DFT results

crystal	symmetry	case	experiment	functional	remark	result
La2CoTiO6	P4/mmm, No. 123	-	La2CoTiO6 (P21/c): ordered moment = 2.88 μB (for Co, 1.5 K, neutron powder diffraction)	vdW-DF	doubtful	largest on-site spin moment 0.678 μB
alpha-NaVO3	C2/c	+2% biaxial strain in the (001) plane	unstrained NaVO3 (C2/c): band gap = 3.1 eV (powder, 295 K, diffuse reflectance)	rSCAN	-	theoretical Eg^dir 3.502 eV
HfTi3Nb2N6	P3m1	-	-	MACE-MPA-0 (machine-learned potential)	-	V/N 10.4 Å³ per atom
MgTe	Fm-3m, No. 225	-	MgTe (phase not stated): band gap = 3.5 eV (approximate value)	PBE0	-	theoretical band gap 1.70 eV